First-principles data

Within r2SCANh, orthorhombic YNiGe3 (Cmmm) is found to have a lattice constant a of 4.052 Å, a lattice constant b of 21.446 Å and a lattice constant c of 4.079 Å. Experimentally, YNiGe3 (Cmmm) has a = 4.054, b = 21.52, c = 4.062 Å (orthorhombic SmNiGe3-type, 300 K, Cmmm setting, powder x-ray diffraction with Si reference, on the paper's own axes).
monoclinic MnPS3 (C2/m) was studied in SCAN, where its lattice constant a equals 6.045 Å, its lattice constant b equals 10.476 Å, its lattice constant c equals 6.950 Å and its cell angle β equals 106.61 degrees. Experimentally, MnPS3 (C2/m) has a = 6.083, b = 10.534, c = 6.801 Å (powder XRD refinement, on the paper's own axes).
hexagonal HoMnO3 (P63cm) was studied in vdW-DF3-opt2, where its lattice constant a equals 6.060 Å and its lattice constant c equals 11.451 Å. Measurements on it find a = 6.136, c = 11.42 Å (hexagonal, LuMnO3 type, 298 K, cooled from 1100 °C, X-ray diffraction).
Within DFT (PBE), α-Na2IrO3 is found to have a lattice constant a of 5.533 Å, a lattice constant b of 9.564 Å, a lattice constant c of 5.641 Å and a cell angle β of 109.55 degrees. Experiment gives it a = 5.427, b = 9.395, c = 5.614 Å (monoclinic honeycomb, single crystal, x-ray diffraction, on the paper's own axes).
cubic perovskite TlMnCl3 (Pm-3m) was studied in r2SCAN+D3 (remark: D3 may have made this false), where its lattice constant a equals 5.012 Å. Experimentally, it has a = 5.02 Å (G0, cubic perovskite, 330 K).
Within r2SCAN0, cubic RbOs2O6 (Fd-3m) is found to have a lattice constant a of 10.056 Å. In the lab, RbOs2O6 (Fd-3m) shows a = 10.114 Å (β-pyrochlore).
L21 Ni2TaAl was studied in PBE+D3, where its lattice constant a equals 5.924 Å. Measurements on it find a = 5.96 Å.
Within r2SCAN meta-GGA, trigonal RbAg2SbS4 (P3221) is found to have a lattice constant a of 6.672 Å and a lattice constant c of 16.770 Å. In the lab, it shows a = 6.63, c = 16.7 Å (crystal structure determination).
trigonal SrCd2Sb2 (P-3m1) was studied in HSE06 hybrid DFT, where its lattice constant a equals 4.753 Å and its lattice constant c equals 7.871 Å. As measured, SrCd2Sb2 (P-3m1) has a = 4.709, c = 7.822 Å (diffraction).
Within BEEF-vdW, RbCuZrS3 (Cmcm) is found to have a lattice constant a of 3.801 Å, a lattice constant b of 14.993 Å and a lattice constant c of 9.888 Å. Measurements on it find a = 3.76 Å (single crystal, 293 K, single-crystal X-ray diffraction, on the paper's own axes).
cubic CoPt3 (Pm-3m) was studied in optB86b-vdW, where its lattice constant a equals 3.859 Å. When it is measured, a = 3.831 Å (ordered Cu3Au type).
Within rev-vdW-DF2, M'-YTaO4 (P2/c) is found to have a lattice constant a of 5.126 Å, a lattice constant b of 5.462 Å, a lattice constant c of 5.313 Å and a cell angle β of 96.54 degrees. When YTaO4 (P2/c) is measured, a = 5.11, c = 5.292 Å (XRD, on the paper's own axes).
Within revPBE+D3, orthorhombic LaScO3 (Pnma) is found to have a lattice constant a of 5.792 Å, a lattice constant b of 8.083 Å and a lattice constant c of 5.666 Å. Experimentally, it has a = 5.794, b = 8.095, c = 5.678 Å (295 K, on the paper's own axes).
Within DFT (PBEsol), orthorhombic GdPd (Cmcm) is found to have a lattice constant a of 3.718 Å, a lattice constant b of 10.520 Å and a lattice constant c of 4.508 Å. In the lab, it shows a = 3.736, b = 10.55, c = 4.548 Å (diffraction, on the paper's own axes).
cubic RuSe2 was studied in r2SCAN+D4, where its lattice constant a equals 5.953 Å. In the lab, RuSe2 (Pa-3) shows a = 5.92 Å (C2 (pyrite type)).
rutile MgF2 (P42/mnm) was studied in rev-vdW-DF2, where its lattice constant a equals 4.662 Å and its lattice constant c equals 3.076 Å. When it is measured, a = 4.621, c = 3.052 Å (rutile).